Simulation summary

NaCuO in I4/mmm / DFT (r2SCAN) / ρ<sub>calc</sub> 3.814 g/cc / nearest-neighbor distance averaged over all atoms 1.999 angstrom / a 8.749 angstrom / lattice parameter c 4.665 angstrom / mean distance between the sodium site and the 4 closest atoms 2.350 angstrom [measured: a = 8.87, c = 4.67 Å (diffraction)]
Au<sub>6</sub>LiAg in Cmmm, no. 65 / DFT (r2SCAN) / ρ<sub>calc</sub> 15.83 g/cc / nearest-neighbor distance averaged over all atoms 2.845 angstrom / a 5.724 angstrom / lattice parameter b 8.261 angstrom / lattice parameter c 5.751 angstrom / average distance between Ag and its 12 nearest neighbours 2.894 angstrom
LaScInN<sub>3</sub> in Imm2, no. 44 / hybrid DFT (HSE06) / ρ<sub>calc</sub> 6.307 g/cc / nearest-neighbor distance averaged over all atoms 2.218 angstrom / a 3.557 angstrom / lattice parameter b 4.453 angstrom / mean distance between the lanthanum site and the 6 closest atoms 2.564 angstrom
La<sub>2</sub>SbSe in P4/mmm, no. 123 / DFT (r2SCAN) / ρ<sub>calc</sub> 6.202 g/cc / nearest-neighbor distance averaged over all atoms 3.171 angstrom / a 4.495 angstrom / lattice parameter c 6.341 angstrom / mean distance between the antimony site and the 6 closest atoms 3.176 angstrom